rev-vdW-DF2 run on orthorhombic Sn2MoTaS8 [Pmm2, No. 25] (remark: doubtful: it relaxed to a cell whose proportions differ from the given one's by over 8%) finished: lowest Γ-point phonon frequency excluding acoustic modes (imaginary reported as negative) = -41.23 1/cm
PBEsol run on 2H-ScCuO2 [P63/mmc] finished: volume = 12.5 Å3/atom [measured: volume = 12.74 Å³/atom (290 K, diffraction)]
LDA run on monoclinic ZnSnO2 [Pm, No. 6], at 6 gigapascals finished: volume = 13.2 Å3/atom
PBE run on trigonal PtK2C2 [P-3m1, No. 164], +1% [11-20] uniaxial strain finished: strain-induced change in total energy = 0.208 meV per atom, uniaxial stress (tension positive) = 0.266 GPa
PBEsol run on trigonal In2PAs [P3m1, No. 156], ordered P3m1 structure with 25% unlike-atom pairs finished: a = 4.222 Å, lattice parameter c = 13.87 Å, crystal density = 5.204 g/cm3, mean distance to the closest neighbouring atom = 2.577 Å
r2SCAN run on Ag3Sb [Pmm2], +1.5% biaxial strain in the (001) plane, other dimensions held finished: calculated E_gap = 0.00 eV [measured: unstrained Ag3Sb (phase not stated): band gap = 0 eV (metallic, no gap)]
PBEsol run on monoclinic VHfO4 [P21/c, No. 14], -1.6% [010] uniaxial strain finished: mean density of states in a window of roughly ±0.4 eV centred on E_F = 0.419 states/eV per atom, maximum site-projected spin moment = 0.987 μB, strain-induced change in total energy = 1.340 meV per atom, uniaxial stress (tension positive) = -2.323 GPa
revPBE run on ScNbO4 [P-4m2] finished: calculated E_gap = 1.83 eV [measured: ScNbO4 (monoclinic wolframite-type, P2/c): band gap = 4.8 eV (powder, UV-vis diffuse reflectance)]
r2SCAN run on orthorhombic Nb2ZrHfO8 [Pmm2, No. 25], biaxially strained by +2.25% in the (001) plane, cell otherwise fixed finished: calculated E_gap = 0.00 eV
PBEsol run on orthorhombic Si4CGe3 [Amm2, No. 38], -0.8% [010] uniaxial strain finished: strain-induced change in total energy = 0.582 meV per atom, uniaxial stress (tension positive) = -1.292 GPa
PET-OMat-S (machine-learned potential) run on GeZrN2 [P4/mmm] (remark: without LO-TO splitting) finished: highest optical phonon frequency at Γ = 425 1/cm
rigid-ion Morse (force field) run on orthorhombic SnSiO4 [Cmmm, No. 65], under biaxial strain of +1% in the (001) plane finished: volume = 10.2 Å3/atom
PBE run on trigonal AlBSb2 [P3m1, No. 156] finished: volume = 24.1 Å3/atom
r²SCAN+D3(BJ) run on orthorhombic Sn2F3I [Cmcm, No. 63], +1% [100] uniaxial strain (remark: doubtful: the result may have an error that comes from the set-up or the analysis) finished: m_e* = 0.39 m_e
PBEsol run on cubic SnCuNi2 [F-43m, No. 216] (remark: without LO-TO splitting) finished: highest optical phonon frequency at Γ = 228 1/cm
MACE-MPA-0 (machine-learned potential) run on K2W3O9 [P-3m1], -0.5% uniaxial strain along [11-20] finished: strain-induced change in total energy = 0.202 meV per atom, uniaxial stress (tension positive) = -0.963 GPa
PET-OMAD-S (machine-learned potential) run on orthorhombic HfTa2Si6 [C222, No. 21] finished: polycrystalline shear modulus in the Voigt-Reuss-Hill approximation = 116.1 GPa, isotropic Young's modulus in the Voigt–Reuss–Hill (VRH) scheme = 281.7 GPa
LDA run on tetragonal FeLi2Te2 [P-4m2, No. 115], under biaxial strain of -0.5% in the (001) plane (remark: not the ground state) finished: mean density of states in a window of roughly ±0.2 eV centred on E_F = 0.962 states/eV per atom, spin polarisation near the Fermi level = -97.05 %, maximum site-projected spin moment = 3.146 μB
HSE06 run on Sn3MoS2Se6 [P3m1] finished: calculated E_gap = 0.00 eV
RPBE run on cubic rubidium trifluorocadmate [Pm-3m, No. 221], under biaxial strain of -2.25% in the (110) plane finished: m_e* = 0.45 m_e
revTPSS run on hexagonal Pt2V3Re3 [P-6m2, No. 187] (remark: doubtful: it includes the strain energy of another functional's geometry) finished: ΔH_f = -0.22 eV per atom
PBE run on Pb2SnTiO6 [I4/m] finished: ΔH_f = -1.84 eV per atom
vdW-DF-C09 run on trigonal Sn2W2Se7Te [P3m1, No. 156] (remark: doubtful: it includes the strain energy of another functional's geometry) finished: ΔH_f = -0.16 eV per atom
HSE06 run on rhombohedral PbSiP2 [R3m, No. 160], under biaxial strain of -0.8% in the (0001) plane finished: calculated E_gap = 0.46 eV
HSE06@PBE run on monoclinic Cd2YKCl8 [Cm, No. 8] finished: calculated E_gap = 4.48 eV
PBE run on VAl3O6 [R3] finished: maximum site-projected spin moment = 1.776 μB
PET-OMAD-S (machine-learned potential) run on Ga6P5As [P3m1], -1% biaxial strain in the (0001) plane finished: volume = 20.2 Å3/atom
PBEsol run on rhombohedral ZnMgO2 [R-3m, No. 166], uniaxially strained by +3% along [11-20], zero transverse strain finished: strain-induced change in total energy = 7.404 meV per atom, uniaxial stress (tension positive) = 8.422 GPa
PBEsol run on monoclinic hafnium titanate [C2/m, No. 12], +3% [010] uniaxial strain finished: uniaxial stress (tension positive) = 7.578 GPa
LDA+SOC run on BiLiBr4, free-standing 2D crystal, strained -0.5% along both in-plane axes finished: m_e* = 0.46 m_e
PBEsol run on w-aluminium nitride, +1% [0001] uniaxial strain finished: orientationally averaged effective hole mass (harmonic average) = 0.699 m_e, strain-induced change in total energy = 1.016 meV per atom, uniaxial stress (tension positive) = 3.190 GPa
MACE-MPA-0 (machine-learned potential) run on cubic dilithium oxide [Pn-3m, No. 224] finished: lowest Γ-point phonon frequency excluding acoustic modes (imaginary reported as negative) = -46.69 1/cm